[vdW-DF3-opt2] HfTlCsF6 in P312: volume = 22.7 Å³/atom
[rVV10] orthorhombic GeS in Pnma, +0.8% uniaxial deformation along [001]: volume = 22.2 Å³/atom [lab value: unstrained GeS (Pnma): volume = 20.54 Å³/atom (diffraction)]
[PBEsol] Ga2YLaSi2 in P-3m1: volume = 20.4 Å³/atom
[PBEsol+U] V2LaBaO5 in P4/mmm: volume = 13.6 Å³/atom